RbInBiH (P3m1), on the lattice of RbGaBiH by DFT (PBEsol) -> Debye temperature derived from elastic moduli 168.2 K
NiFe2Mn3 (P3m1, no. 156) by revTPSS -> average DOS within approximately ±0.2 eV of the Fermi level 1.155 states/eV per atom, spin polarisation near the Fermi level -43.83 %, max. atomic spin moment ms 3.287 Bohr magnetons
Zn2Rh3Ba (P6/mmm, no. 191), (0001)-plane biaxial strain: -2.4% by r²SCAN+SOC (remark: doubtful: the average over energy may be far from the value at the Fermi level itself, and can even change the other way) -> average DOS within approximately ±0.2 eV of the Fermi level 0.941 states/eV per atom
1:2 ordered perovskite barium cobalt niobate by DFT (PBEsol) -> a 5.718 Å, c-axis lattice parameter 7.023 Å, D_calc 6.686 g/cm³, mean nearest-neighbor separation 2.153 Å, min. Nb–1NN distance 1.930 Å, distance from niobium to the furthest atom in its first coordination sphere 2.072 Å [measured: a = 5.774, c = 7.085 Å (powder, 295 K, X-ray diffraction)]
FeNiIn2F7 (Imm2, no. 44) by PBE+U -> net spin moment 0.27 μB/atom
Cu4Pt3 (R3m, no. 160), under biaxial strain of +3% in the (10-10) plane, other dimensions fixed by r2SCAN meta-GGA -> mean nearest-neighbor separation 2.634 Å, min. Pt–1NN distance 2.665 Å, distance from platinum to the furthest atom in its first coordination sphere 2.992 Å
Co2Ir (Fd-3m, no. 227) by BEEF-vdW -> volume 12.4 Å^3/atom
Ni3P2 (P-4m2), +2% uniaxial strain along [100] by HSE06 hybrid DFT -> average DOS within approximately ±0.2 eV of the Fermi level 0.408 states/eV per atom, ΔE vs. the undeformed cell -0.697 meV/atom, uniaxial stress (tension positive) -0.587 GPa
In5NAs3Sb (R3m, no. 160) by PET-OMat-S (machine-learned potential) -> heat of formation 0.01 eV atom⁻¹
alpha-tin selenide, +3.38% [010]/[001] shear strain by HSE06 hybrid DFT -> calculated Eg 1.09 eV [measured: unstrained SnSe (B29, Pnma): band gap = 0.88 eV]
Cd3SeTe2 (I4/mmm, no. 139) by DFT (PBEsol) -> minimum optical phonon frequency ω_min at the Γ point (imaginary modes negative) 23.31 cm-1
CaBaSbH (P63mc, no. 186) by r2SCAN meta-GGA -> calculated lowest direct bandgap 1.897 eV
InAu6Sr2 (Fm-3m, no. 225) by PET-MAD-S 1.6 (machine-learned potential) -> minimum optical phonon frequency ω_min at the Γ point (imaginary modes negative) 44.73 cm-1
ZnSnSeTe (P63mc, no. 186) by GLLB-SC (remark: doubtful) -> conduction-band effective mass 0.11 m_0
RhAuGeS4 (Imma, no. 74) by WC -> mh* (harmonic average over directions) 0.555 m_0
MoW4TaN6 (P-6m2, no. 187) by WC (remark: doubtful: it includes the strain energy of another functional's geometry) -> heat of formation -0.70 eV atom⁻¹